At the PET-MAD-S 1.6 (machine-learned potential) level, Pb2Cd2S3Te [#8] (under uniaxial strain of +1.6% in the [010] direction) (remark: doubtful: the cells may differ in a second way, such as a distortion that only some of them made, so their differences needn't come from the stated change; without LO-TO splitting) shows a highest zone-center phonon frequency of 234 cm⁻¹.
At the MACE-MPA-0 (machine-learned potential) level, TaVRu2 [#123] (remark: without LO-TO splitting) shows a highest zone-center phonon frequency of 224 cm⁻¹.
At the SCAN level, B2 cesium iodide (pressurized to 1 GPa) shows a volume of 46 Å³ per atom. In experiments on CsI (Pm-3m) at ambient pressure, the volume is 47.62 Å³/atom (diffraction).
According to DFT-LDA, HgCd2STe2 [#8] has a formation energy of -0.4 eV per atom.
According to HSE06 hybrid DFT, ZrAlZn [#107] has a volume of 18 Å³ per atom.
At the SevenNet-l3i5 (machine-learned potential) level, Lu2InSn3O6 [#12] (-3% equibiaxial strain in (010)) shows a volume of 16 Å³ per atom.
At the PET-OMat-S (machine-learned potential) level, Ti2Sn [#194] shows a formation energy of -0.3 eV per atom.
At the DFT (PBEsol) level, Hf3ZrV4Ge4 [#107] shows a density of states within about 0.4 eV of the Fermi level of 0.464 states/eV per atom, a shear modulus (Hill average) of 82.07 GPa, a Young's modulus (Hill average) of 211.5 GPa, a highest zone-centre vibration of the computed cell of 319.9 cm⁻¹, an energy of mixing from HfVGe and ZrVGe in the P4/nmm structure of 0.350 meV/atom and a Poisson's ratio (Hill average) of 0.288.
At the AFQMC level, Zn2SSe [#5] shows a cohesive energy of 3.026 eV/atom.
At the r2SCAN meta-GGA level, Ga4In2As5Sb [#156] shows a volume of 26 Å³ per atom.
At the DFT (PBEsol) level, BaZnGaSi2 [#119] (remark: without LO-TO splitting) shows a highest zone-center phonon frequency of 378 cm⁻¹.
At the SevenNet-l3i5 (machine-learned potential) level, Ba2Mg2TeSe3 [#6] shows a bulk modulus of 32 GPa.
According to HSE12s+SOC, V6Mo3MnCr2 [#65] has a computed band gap of 0.0 eV.
At the DFT-LDA level, RbNaZrF6 [#149] (remark: without LO-TO splitting) shows a highest zone-center phonon frequency of 585 cm⁻¹.
According to DFT (PBEsol), YScInN3 [#44] (-1% equibiaxial strain in (001)) has a computed smallest direct gap of 1.348 eV.
At the rev-vdW-DF2 level, K3RbPd2H4 [Amm2] shows a mean electron effective mass of 0.31 electron masses.
At the PET-MAD-S 1.6 (machine-learned potential) level, Rb2KTlI4 [P2/m] (-1.2% uniaxial strain along [100]) shows an energy relative to the unstrained cell of 0.221 meV/atom and a uniaxial stress, positive in tension of -0.123 GPa.
At the DFT-LDA level, L12 VIr3 shows a volume of 13 Å³ per atom. When it is measured, the volume is 13.85 Å³/atom (diffraction).
At the BLYP level, CdPb3Sn2S6 [#6] (pressurized to 3 GPa) shows a volume of 26 Å³ per atom.
According to r2SCAN meta-GGA, AgInI4 [#82] (pressurized to 3 GPa) has a static dielectric constant of 7.
According to SevenNet-0 (machine-learned potential), TaNb2Ru3Ni3Cu3 [P-1] (remark: doubtful: it relaxed to a cell whose proportions differ from the given one's by over 8%) has a formation energy of -0.1 eV per atom.
At the HSE06 hybrid DFT level, La2CuGaAl6 [P4mm] shows a computed band gap of 0.0 eV.
At the DFT (PBEsol) level, ZrAl3-type Pd3In [I4/mmm] (-2% biaxial strain in the (100) plane) (remark: doubtful: the average over energy may be far from the value at the Fermi level itself, and can even change the other way) shows a density of states within about 0.2 eV of the Fermi level of 0.410 states/eV per atom.
According to DFT-LDA, Co3Si [P63/mmc] has a density of states within about 0.2 eV of the Fermi level of 1.085 states/eV per atom.